Simulation summary

When monoclinic Cs₂Li₂Cd₂Te₃Se (C2, #5) is calculated with DFT-r2SCAN, the volume per atom is 33.1 Å3/atom.
When gamma-Ge₃N₄ (Fd-3m, #227) is calculated with r2SCAN+D3(BJ), the volume per atom is 9.8 Å3/atom.
We ran DFT (LDA) on monoclinic Cd₂PCl₂ (C2/m, #12) and found that its volume per atom is 22.8 Å3/atom. In experiments on Cd2PCl2 (P21/c), the volume is 23.90 Å³/atom (diffraction).
When rhombohedral Hf₂ZnN (R-3m, #166) is calculated with DFT-HSE06, the volume per atom is 15.6 Å3/atom.
When tetragonal Ge₂Sn (I-4m2, #119) is calculated with DFT-PBEsol, the volume per atom is 26.7 Å3/atom.
We ran DFT-r2SCAN on monoclinic ScInAl₂N₄ (C2/m, #12) ((100) in-plane biaxial strain of +1.6%) and found that its volume per atom is 10.4 Å3/atom.
We ran PET-OMat-S (machine-learned potential) on monoclinic Ba₂BiTaO₆ and found that its volume per atom is 16.2 Å3/atom.
When tetragonal Sn₇Si (I-42m, #121) is calculated with DFT (LDA), the volume per atom is 24.8 Å3/atom.
When ScPtPdIn (F-43m) is calculated with DFT-HSE06, the volume per atom is 17.5 Å3/atom.
When hexagonal LaRh₂Zn₃ (P6/mmm, #191) (uniaxial strain ∥ [1-100]: +1%) is calculated with DFT-r2SCAN, the volume per atom is 17.5 Å3/atom.
When rhombohedral Sr₄Te₃ (R-3m, #166) (uniaxial strain ∥ [11-20]: +2%) is calculated with MS1, the volume per atom is 42.5 Å3/atom.
We ran DFT-r2SCAN on rhombohedral Be₃HgS₃Se (R3m, #160) and found that its volume per atom is 17.5 Å3/atom.
When monoclinic PdCu₂ (C2/m, #12) (at 4 GPa) is calculated with r2SCAN+D3(BJ), the volume per atom is 12.2 Å3/atom.
When cubic MgScIrSn (F-43m, #216) is calculated with MS0, the volume per atom is 17.5 Å3/atom.
When monoclinic Ag₄Ge₂TeS₅ (Cm, #8) is calculated with DFT-PBEsol, the volume per atom is 22.9 Å3/atom.
When trigonal WMo₂Se₂Te₄ (P3m1, #156) ((0001) in-plane biaxial strain of -2%) is calculated with rVV10, the volume per atom is 24.6 Å3/atom.
We ran DFT-r2SCAN on tetragonal ZrVAs (I4/mmm, #139) and found that its volume per atom is 16.6 Å3/atom.
When orthorhombic Li₂Na₂HfTe₄ (C222, #21) is calculated with DFT-HSE06, the volume per atom is 53.8 Å3/atom.
We ran WC on trigonal Ru₂NiAl₃ (P-3m1, #164) (at 2.5 GPa) and found that its volume per atom is 12.6 Å3/atom.
When tetragonal Ag₂Cu₂TiTe₄ (I-42m, #121) ((001) in-plane biaxial strain of +0.75%) is calculated with r2SCAN0, the volume per atom is 27.0 Å3/atom.
We ran DFT-PBEsol on RbCl (P63/mmc) and found that its volume per atom is 35.0 Å3/atom. In the lab, RbCl (Fm-3m) shows a volume of 35.63 Å³/atom (diffraction).
We ran DFT-r2SCAN on tetragonal Cd₄MgS₅ (I-4m2, #119) and found that its volume per atom is 24.8 Å3/atom.
When trigonal BaCaAg₂As₂ (P-3m1, #164) ((11-20) in-plane biaxial strain of +1%) is calculated with revPBE0+SOC, the volume per atom is 25.9 Å3/atom.
When monoclinic Zr₃Ti₆CN₂ (C2/m, #12) is calculated with AM05, the volume per atom is 15.0 Å3/atom.